Q: What does PW91 give for an isolated sheet of boron monophosphide?
A: The wavenumber of the lowest-lying optical phonon at the Brillouin zone centre (negative if imaginary) is 299.0 cm⁻¹.

Q: What does PBEsol give for PbSnO2Te (I4mm)?
A: The average volume per atom is 19.3 Å^3/atom.

Task: estimate the PET-OMat-S (machine-learned potential) result for Cs3GaP2 (C2/c).
Answer: ΔHf -0.40 eV/atom

Q: What does PBE give for TaNbNi6 (Pmm2) (-0.75% biaxial strain in the (100) plane)?
A: The average volume per atom is 12.3 Å^3/atom.

Q: What does PBE give for cubic SrTiO3 (Pm-3m) (-0.5% biaxial strain in the (001) plane) (remark: without LO-TO splitting)?
A: The highest Γ-point phonon frequency is 519 cm⁻¹.
When unstrained SrTiO3 (cubic perovskite, Pm-3m) is measured, the highest zone-centre phonon is 546 cm⁻¹ (earlier experimental reports).

Q: What does GFN1-xTB (tight binding) give for W2Mo2S7Se (Pm) (-1% uniaxial strain along [010])?
A: The electron band mass is 0.82 m₀.

Q: What does HSE06@PBE give for In2SeS (R3m)?
A: The theoretical band gap is 1.11 eV.

Q: What does rigid-ion Morse (force field) give for Ba3Ti2SnO9 (Cmm2) (+2.4% uniaxial strain along [010]) (remark: doubtful)?
A: The average volume per atom is 13.4 Å^3/atom.

Task: estimate the PBE result for InSc3N4 (P-6m2) (+2.25% shear strain between [11-20] and [0001]).
Answer: electron band mass 0.24 m₀

Q: What does HSE06 give for PbTiO2Te (P4mm)?
A: The theoretical band gap is 0.77 eV.

Task: estimate the LAK result for Li2TaNbO6 (R3).
Answer: harmonic mean of the directional hole effective masses 2.056 m₀

Task: estimate the r²SCAN result for LiFe2ZnAs2 (Pmma) (+2% biaxial strain in the (001) plane).
Answer: average DOS within approximately ±0.4 eV of the Fermi level 0.475 states/eV per atom

Task: estimate the Stillinger-Weber (force field) result for CdZn2S2Se (I-4m2) (+1% uniaxial strain along [100]).
Answer: total energy per atom referenced to zero strain 0.676 meV atom⁻¹ and uniaxial stress (+ tensile, − compressive) 0.966 GPa

Task: estimate the SevenNet-l3i5 (machine-learned potential) result for hexagonal MnNiGe (P6_3/mmc) (-1% biaxial strain in the (0001) plane).
Answer: average volume per atom 12.4 Å^3/atom

Task: estimate the PBE result for HfZr2NbO8 (Pmm2) (-1.6% uniaxial strain along [001]) (remark: doubtful).
Answer: average DOS within approximately ±0.4 eV of the Fermi level 0.257 states/eV per atom

Q: What does RPBE give for SrPbTi2O6 (P4/mmm) (+2.4% biaxial strain in the (001) plane)?
A: The electron band mass is 0.69 m₀.

Q: What does PBEsol give for Au5Ag6Sb3 (P3m1)?
A: The average volume per atom is 18.8 Å^3/atom.

Task: estimate the r²SCAN result for MoTiC2 (P3m1).
Answer: average DOS within approximately ±0.2 eV of the Fermi level 0.492 states/eV per atom

Q: What does PBEsol give for MgAgN (Pnma) (-1.6% uniaxial strain along [100])?
A: The cell length a is 7.478 Å, the length of lattice vector b is 3.598 Å, the unit-cell parameter c is 5.742 Å, the density ρ is 6.285 g/cc, the mean NN distance is 2.232 Å and the distance from magnesium to the closest atom in its first coordination shell is 2.186 Å.

Task: estimate the LDA result for Ge3Si3N8 (Imm2).
Answer: theoretical band gap 1.97 eV

Q: What does PBE give for Ni8CN (Fm-3m)?
A: The density ρ is 7.906 g/cc, the mean NN distance is 2.019 Å, the cell length a is 7.467 Å and the average distance from the Ni site to its first coordination shell is 2.382 Å.

Q: What does GW (G₀W₀@LDA) give for PbGeC2 (P-4m2)?
A: The theoretical minimum direct band gap is 0.852 eV.

Task: estimate the PBEsol result for scheelite strontium tungsten oxide (at 7.5 GPa).
Answer: average volume per atom 13.2 Å^3/atom

Task: estimate the PET-MAD-S 1.6 (machine-learned potential) result for NbMo3N4 (P-6m2).
Answer: arithmetic mean of the Voigt and Reuss shear moduli 164.6 GPa, E_Hill 409.0 GPa, C11 432.1 GPa, C12 167.8 GPa, C13 156.3 GPa and C33 569.9 GPa